* B2 NaH: r2SCAN+rVV10 density 1.62 g/cm³, energy above competing phases 151 meV/atom, cohesive energy 1.89 eV/atom [experiment: NaH (Fm-3m): density 1.39 g/cm³ (relative density), cohesive energy 91.8 kcal/mol (298 K)]
* monoclinic SrGd7Sc8HO15 in #8: r²SCAN formation energy -2.91 eV per atom
* (10-12)-oriented trigonal Li4Ba3SrP4 surface in #164, slab: large: the study of adsorption in HSE06 (starting from r2SCAN's structures) (remark: on one of two sides that nearly tie) adsorption energy of CO by HSE06 -0.80 eV
* LaBiOS2 in P21/m: HSE06 computed least direct gap 1.25 eV [experiment: LaBiOS2 (P4/nmm): optical gap 1.0 eV (from a Tauc plot that assumes a direct transition, at an unstated temperature, by diffuse reflectance, on a powder)]
* β-PbO in Pbcm: HSE06 band gap of a free layer in HSE06 3.69 eV
* orthorhombic Mg24Zn4CrV3O32 in #69: r2SCAN+U volume 9.5 Å³ per atom
* NaAgSc6I12 in R-3: r2SCAN+rVV10 density 4.80 g/cm³, energy above competing phases 31 meV/atom, cohesive energy 3.57 eV/atom
* cubic Sr3SbBr3 in #214: r2SCAN+rVV10 shear modulus 12 GPa, Young's modulus 29 GPa
* (10-14)-oriented rhombohedral Th2GeTe surface in #166: r²SCAN work function 3.17 eV
* (100)-oriented cubic Mg3GeN surface in #221: r²SCAN surface energy 0.92 J/m²
* RbSc8Cl8 in R-3m: GGA-PBEsol shear modulus 13 GPa, Young's modulus 33 GPa
* monoclinic K2CuH3 in #14: r²SCAN density 2.17 g/cm³, cohesive energy 2.29 eV/atom
* Ba16Cu7ThHfTe7O48 in Amm2: r2SCAN+U volume 14.0 Å³ per atom
* SrPtF6 in R-3: r2SCAN0 computed band gap 6.33 eV
* rhombohedral NiV3O6 in #146: r²SCAN net magnetic moment 0.30 μB per atom
* tetragonal MgCoGa in #129: r²SCAN volume 14.9 Å³ per atom
* Pb2O3 in R-3: r²SCAN density 8.61 g/cm³, energy above competing phases 30 meV/atom, cohesive energy 3.91 eV/atom [experiment: Pb2O3 (monoclinic, P21/c): density 10.05 g/cm³]
* orthorhombic SiSe in #63: vdW-DF-cx density 3.61 g/cm³, energy above competing phases 50 meV/atom
* Ni7Pt2B8 in C2/m: r²SCAN formation energy -0.21 eV per atom
* HfTiMo in P3m1, (11-20) surface: r²SCAN surface energy 2.16 J/m²
* triclinic Ga7GeTcSi7O28 in #1: r²SCAN shear modulus 64 GPa, Young's modulus 164 GPa
* trigonal RhV7S14 in #147: r²SCAN (remark: the magnetic order is undecided) largest atomic moment 1.32 μB, magnetisation 0.20 T, lead of parallel spins over the best other order -11 meV per magnetic atom
* monoclinic BaSiP2 in #15, light: sun, lifetime: 1, gap: HSE06, bands: semilocal: a photovoltaic cell's simulation (drift-diffusion, with HSE06's gap and AMSET on r2SCAN's bands) cell efficiency in sunlight 6.1 %, open-circuit voltage in sunlight 0.67 V, short-circuit current per watt in sunlight 131 mA/W, fill factor in sunlight 70 %
* Ca4Al2Sb2Te3 in R-3m: HSE06 computed band gap 0.96 eV
* trigonal Sc15Hf11N27 in #156: r2SCAN+rVV10 volume 11.5 Å³ per atom
* rhombohedral La5Ni3Ga2Si3BrF in #160: r2SCAN+rVV10 formation energy -1.21 eV per atom
* monoclinic Ba5Ag6C32 in #10: r²SCAN formation energy -0.10 eV per atom
* monoclinic Mg3HfSn4I18 in #5: HSE06 computed band gap with spin-orbit coupling 2.15 eV, density 4.28 g/cm³, energy above competing phases 30 meV/atom
* ilmenite NaBiO3 in #148: r2SCAN+rVV10 formation energy -1.33 eV per atom
* triclinic PbCd2Zn4In8Se20 in #1: r2SCAN+rVV10 net magnetic moment 0.00 μB per atom
* (0001)-oriented trigonal Ti19C16O4 surface in #164: r²SCAN work function 5.98 eV
* (201)-oriented orthorhombic Ti2W2C3 surface in #65: r²SCAN adsorption energy of whole NH3 in r2SCAN -0.95 eV